Computed values

compound, space group, system, method, remark, result, measured
IrAuIn2, Pmmm, -, PBEsol, without LO-TO splitting, highest zone-center phonon 164 cm-1, -
TaZnGe2, "P4/mmm, #123", -, HSE06, -, density of states within about 0.2 eV of the Fermi level 0.347 states/eV per atom; mean Fermi velocity 8.625 10⁵ m/s, -
Hf2Sn2Se3S5, "Cm, #8", -, PET-OMat-S+D3(BJ) (machine-learned potential), -, formation energy -1.03 eV/atom, -
Sc2AgF8, "C2/m, #12", -, PBEsol, -, formation energy -3.08 eV/atom, -
ordered W0.375Mo0.625, "P4mm, #99", -, LAK, doubtful, density of states within about 0.2 eV of the Fermi level 0.423 states/eV per atom, -
AuPN2, "I-42d, #122", -, r2SCAN, -, calculated smallest direct gap 1.391 eV, -
zinc-blende BeTe, -, +2.25% shear strain between [110] and [001], HSE06, -, calculated smallest direct gap 4.237 eV, unstrained BeTe (F-43m): smallest direct gap = 4.2 eV
hcp Ag, -, +1% biaxial strain in the (11-20) plane, PBEsol, -, "density of states within about 0.2 eV of the Fermi level 0.282 states/eV per atom; mean Fermi velocity 13.38 10⁵ m/s; energy relative to the unstrained cell 1.868 meV/atom; mean in-plane stress, positive in tension 1.921 GPa", -
InAlPSb, "Pmm2, #25", at 2 GPa, r2SCAN, -, longest distance from Al to its first shell of neighbours 2.614 Å; change in volume -2.990 %, -
ZrSn2S2Se4, "P3m1, #156", -, HSE06+D3(BJ), -, electron effective mass 0.50 m_e, -
BSeCl, "Amm2, #38", +2% uniaxial strain along [010], rVV10, -, lowest optical phonon at the zone centre (negative if imaginary) 62.66 cm⁻¹, -
Sb2CrO2S3, I4/mmm, -, HSE06, -, magnetic moment 0.29 μB/atom, -
CuAl2-type FeGe2, -, at 3 GPa, PBEsol, -, volume 13.5 Å³/atom, -
GeSiC, "Imm2, #44", -1.5% uniaxial strain along [100], r2SCAN, -, lowest optical phonon at the zone centre (negative if imaginary) 132.5 cm⁻¹, -
PtAuAgIn, "P4_2/mmc, #131", -, r²SCAN+SOC, -, density of states within about 0.2 eV of the Fermi level 0.342 states/eV per atom, -
Ti4ZnInP2, P-6m2, -, optB88-vdW, -, formation energy -0.64 eV/atom, -
ordered Mg0.5Cd0.5Se, "P-4m2, #115", -2.4% biaxial strain in the (001) plane, r²SCAN+SOC, -, calculated band gap 1.91 eV, -
HfTiAu2, P4mm, -, LDA, -, formation energy -0.54 eV/atom, -
cubic antiperovskite Mg3NSb, -, +0.8% biaxial strain in the (001) plane, vdW-DF-cx, -, volume 17.1 Å³/atom, -
Al3P2As, P3m1, -, r2SCAN, -, lattice constant a 3.917 Å; lattice constant c 9.595 Å; density 2.837 g/cm³; mean distance to the nearest neighbour 2.382 Å; shortest distance from Al to its first shell of neighbours 2.369 Å; longest distance from Al to its first shell of neighbours 2.452 Å, -
ordered Hf0.5Zr0.5Cu, "P4mm, #99", -, PBEsol, -, "resistivity times mean free path, ρλ (mean over directions) 10.84 10⁻¹⁶ Ω m²; resistivity times mean free path, ρλ (in the basal plane) 9.745 10⁻¹⁶ Ω m²; resistivity times mean free path, ρλ (along c) 13.97 10⁻¹⁶ Ω m²; Poisson's ratio (Hill average) 0.313; longitudinal speed of sound in a polycrystal 4.591 km/s; transverse speed of sound in a polycrystal 2.396 km/s", -
Ta3Pd, "Cmmm, #65", -, PBEsol, -, resistivity at 300 K 21.0 μΩ cm, -
Ba2LaFeO6, "Fm-3m, #225", -, PBEsol, not the ground state, lowest optical phonon at the zone centre (negative if imaginary) -26.79 cm⁻¹, -
La3YRh4, "Cm, #8", -, MACE-MPA-0 (machine-learned potential), -, transverse speed of sound in a polycrystal 1.606 km/s; elastic Debye temperature 188.7 K, -
TaIrSi, "F-43m, #216", -4.5% uniaxial strain along [111], r2SCAN, -, volume 17.0 Å³/atom, unstrained TaIrSi (Pnma): volume = 14.64 Å³/atom (diffraction)
CdNiSnSe4, "I-4, #82", -, r2SCAN, not the ground state, formation energy -0.40 eV/atom, -
K2CaCd2Te4, "C2/m, #12", -, PBEsol, -, lowest optical phonon at the zone centre (negative if imaginary) 39.55 cm⁻¹, -
LiHfNO, "Pmmn, #59", -, RPA@r²SCAN, doubtful: it includes the strain energy of another functional's geometry, formation energy -2.32 eV/atom, -
ordered AlP0.8As0.2, "I-4m2, #119", -, r2SCAN, -, hole mass (harmonic mean over directions) 0.381 m_e, -
delafossite PdCoO2, R-3m, +0.8% biaxial strain in the (10-10) plane, HSEsol+SOC, -, calculated band gap 0.00 eV, "unstrained PdCoO2 (R-3m): band gap = 0 eV (a metal, no gap)"
Bi2Se3, "P-42_1c, #114", -, PBEsol, -, volume 31.0 Å³/atom, Bi2Se3 (R-3m): volume = 28.38 Å³/atom (diffraction)
ScTi2Al4, "I4/mmm, #139", -, r2SCAN, -, resistivity at 300 K 28.9 μΩ cm, -